Simulation summary

| Crystal | Space group | Case | Functional | Remark | Result | measured |
|---|---|---|---|---|---|---|
| chlorine trifluoride | Cmc2_1 | - | MACE-MPA-0+D3(BJ) (machine-learned potential) | doubtful: it relaxed to a cell whose proportions differ from the given one's by over 8%; without LO-TO splitting | ω_max(Γ) 691 cm-1 | - |
| NaTlO2 | R3m | - | SOGGA | without LO-TO splitting | ω_max(Γ) 427 cm-1 | - |
| TaNi | P4/mmm | lattice fixed to that of TaPd | rMS-RPBEl | - | DOS within ~0.2 eV of EF 0.957 states/eV per atom; mean carrier speed at the Fermi energy 4.108 10⁵ m/s; spin polarisation of the electronic states near the Fermi level -2.34 %; maximum atom-resolved spin moment 0.139 μB | - |
| CrB | Cmcm | - | LDA | - | cell volume per atom 7.9 A^3/atom | volume 8.50 Å³/atom (diffraction) |